Calculated properties

formula & symmetry & system & method & remark & cell volume per atom [Å^3/atom] & experiment \\
\hline
InGaAlSb3 & P3m1 & - & DFT-PBE & - & 32.6 & - \\
SiCO4 & Cmmm & at 20 GPa & PBEsol+D3(BJ)-ATM & - & 6.5 & - \\
VMnFe4 & P-6m2 & - & DFT-PBE & doubtful & 11.9 & - \\
NaCuS & P4/nmm & under biaxial strain of +3% in the (001) plane & DFT-PBEsol & - & 16.9 & - \\
fluorite-type CoSi2 & Fm-3m & under biaxial strain of -4.5% in the (001) plane & DFT (LDA) & - & 11.9 & unstrained CoSi2 (Fm-3m): volume = 12.87 Å³/atom (diffraction) \\
Li3BiS3 & R3c & - & PET-MAD-S 1.6+D3(BJ) (machine-learned potential) & - & 19.3 & - \\
beta-Si3N4 & - & initial space group P63/m & GFN1-xTB (tight binding) & - & 11.3 & volume = 10.40 Å³/atom (295 K, diffraction) \\
Zn2SiO4-II & - & - & rigid-ion Morse (force field) & - & 11.3 & Zn2SiO4 (R-3): volume = 12.42 Å³/atom (diffraction) \\